Calculated properties

Q: What does PET-OMat-S (machine-learned potential) give for Ag2CdPb in F-43m, #216?
A: The cell volume per atom is 22.4 Å3/atom.

In the lab, TiO2 (P42/mnm) shows a volume of 10.38 Å³/atom (diffraction).
Q: What does PET-OMAD-S (machine-learned potential) give for TiO2 in P42/nmc?
A: The cell volume per atom is 9.6 Å3/atom.

Measurements on SrTiO3 (Pm-3m) find a Poisson's ratio of 0.23, a longitudinal speed of sound of 8.03 km/s (perovskite structure, polycrystal), a transverse speed of sound of 4.77 km/s (perovskite, isotropic aggregate value) and a Debye temperature of 490 K.
Task: estimate the PBEsol result for cubic SrTiO3 in Pm-3m.
Answer: VRH Poisson's ratio 0.238, polycrystalline longitudinal elastic wave velocity vl 8.140 km/s, transverse sound velocity vt of the polycrystalline aggregate 4.773 km/s and θD from elastic constants 691.4 K

Task: estimate the PBE result for ScBN2 in P4/mmm (at 6 GPa).
Answer: unit-cell parameter a 2.957 angstrom, c-axis lattice parameter 4.183 angstrom, mass per unit volume 3.803 g/cm³, mean nearest-neighbor separation 2.091 angstrom and average of the 6 shortest interatomic distances from the B site 2.091 angstrom

Task: estimate the PET-OMAD-S+D3(BJ) (machine-learned potential) result for In2SeTe in R3m, #160.
Answer: GH 15.48 GPa, E_Hill 40.24 GPa, C11 59.82 GPa, C12 23.42 GPa, C13 20.91 GPa and C33 52.47 GPa

Task: estimate the PBEsol result for Ge3Sn in P-6m2, #187 (+2% (0001) biaxial strain).
Answer: calculated bandgap energy 0.00 eV

Q: What does PBE give for Mg2O8Ti3 in P63mc, #186 (at the lattice parameters of Mg2Zr3O8)?
A: The mean nearest-neighbor separation is 2.040 angstrom and the average of the 6 shortest interatomic distances from the Ti site is 2.061 angstrom.

Task: estimate the PBEsol+U result for cadmium ferrite in I41/amd, #141.
Answer: maximum local spin moment 3.924 μB

Q: What does PBE give for Hg5PbSeTe5 in P3m1, #156?
A: The ΔHf is -0.16 eV per atom.

Q: What does PBEsol give for Al2N7Sc3Y2 in R3m, #160 (+1% (0001) biaxial strain)?
A: The strain perpendicular to the (0001) plane is -0.434 %.

Task: estimate the PBE result for an atomically thin sheet of vanadium pentoxide (+1.2% uniaxial strain along the shortest lattice vector).
Answer: CBM depth below vacuum 6.74 eV

In the lab, SnO2 (P42/mnm) shows a band gap of 3.5 eV (n-type electrode).
Task: estimate the r²SCANh result for tin dioxide in P42/nmc, #137.
Answer: calculated Eg^dir 2.428 eV

Q: What does LDA give for Ge2N4Si in I-42d, #122 (-1% (001) biaxial strain) (remark: doubtful)?
A: The hole effective mass (harmonic mean over directions) is 1.391 mₑ.

Q: What does PBEsol give for In3Li in Pm-3m, #221?
A: The DOS near EF (about ±0.2 eV) is 0.437 states/eV per atom, the GH is 13.77 GPa, the E_Hill is 37.28 GPa, the C11 is 63.00 GPa, the C12 is 32.04 GPa and the C44 is 12.74 GPa.

Q: What does PBEsol give for InN4ScY2 in I-4m2, #119?
A: The ΔHf is -1.37 eV per atom.

Q: What does PBEsol give for GeSi7 in Amm2, #38?
A: The unit-cell parameter a is 3.872 angstrom, the b-axis length is 7.734 angstrom, the c-axis lattice parameter is 10.92 angstrom, the mass per unit volume is 2.734 g/cm³, the mean nearest-neighbor separation is 2.359 angstrom and the minimum first-shell distance around Si is 2.349 angstrom.

Q: What does PBEsol give for scandium monocarbide in Fm-3m, #225 (at the lattice parameters of NbC)?
A: The mean nearest-neighbor separation is 2.224 angstrom and the average of the 6 shortest interatomic distances from the Sc site is 2.224 angstrom.

Q: What does PET-OMAD-S (machine-learned potential) give for C5HfSi4 in P3m1, #156?
A: The C11 is 380.5 GPa, the C12 is 107.4 GPa, the C13 is 76.04 GPa, the C33 is 435.8 GPa and the C44 is -160.3 GPa.

Task: estimate the PBEsol result for CdS2Zn in P3m1, #156 (at a pressure of 6 GPa).
Answer: hole effective mass (harmonic mean over directions) 0.410 mₑ

Q: What does PET-MAD-S 1.6+D3(BJ) (machine-learned potential) give for As2GaIn2Sb in I-4m2, #119?
A: The cell volume per atom is 28.0 Å3/atom.

Measurements on unstrained Ba2NiWO6 (Fm-3m) find a band gap of 3.2 eV (powder, UV-visible diffuse reflectance).
Q: What does PBEsol give for double perovskite barium nickel tungstate ([110], [001] shear strain component = +2.25%)?
A: The calculated bandgap energy is 0.81 eV.

Task: estimate the PBEsol result for SrHfTa2O8 in Cm.
Answer: ΔHf -3.11 eV per atom

Q: What does PET-OMat-S (machine-learned potential) give for Nb2PdSi4Ta in Pm, #6 (remark: without LO-TO splitting)?
A: The highest Γ-point phonon frequency is 370 cm^-1.

Q: What does BLYP give for GeN2OSi in Cm, #8?
A: The calculated Eg^dir is 3.329 eV.